Calculated properties

- lutetium tantalate [#115], at 9 GPa: DFT (PBE) volumetric strain -4.528 %
- CaF4Mg [#123]: DFT-LDA E_f -3.90 eV atom⁻¹
- AgI3Na2 [#164], +0.8% biaxial strain in the (0001) plane: SevenNet-0 (machine-learned potential) volume per atom 33.0 Å^3/atom
- HfO6SnSr2 [#123], at 6 GPa: DFT-LDA volume per atom 12.8 Å^3/atom
- Ba2O6SnTi [#38], +1% uniaxial strain along [001]: r2SCAN meta-GGA (remark: doubtful) hole effective mass (harmonic mean over directions) 1.178 m_0
- CsCl-type CoFe, +2.4% uniaxial strain along [001]: DFT-LDA total magnetic moment per atom 2.13 μB/atom; vs observed: unstrained CoFe (Pm-3m): saturation moment per atom = 2.5 μB (0 K)
- MoWO5 [I4mm]: r2SCAN meta-GGA theoretical density 4.824 g/cm3, average nearest-neighbor distance 1.870 angstrom, unit-cell edge length a 5.236 angstrom, lattice parameter c 9.034 angstrom, average distance from the Mo site to its 5 nearest neighbors 1.895 angstrom
- CGe2NbPb2 [#156]: DFT (PBE) theoretical density 8.019 g/cm3, average nearest-neighbor distance 2.514 angstrom, unit-cell edge length a 3.367 angstrom, lattice parameter c 14.02 angstrom, average Nb-site bond length (first coordination sphere) 1.907 angstrom
- Co2CuIn [#156]: RPBE total magnetic moment per atom 0.84 μB/atom
- tetragonal LaOF [P4/nmm]: SevenNet-0 (machine-learned potential) E_f -3.89 eV atom⁻¹; vs observed: LaOF (R-3m): formation enthalpy = -1211 kJ/mol, or -4.184 eV/atom (powder, 298 K, oxide melt drop solution calorimetry)
- MgAl3 [Cmmm], -3% biaxial strain in the (001) plane: DFT (PBEsol) largest Mg–ligand distance in the first coordination shell 3.029 angstrom, strain perpendicular to the (001) plane 2.509 %
- Ge3HfN8SiSn [#6], -0.75% uniaxial strain along [100]: PBE0@PBE calculated smallest direct gap 3.499 eV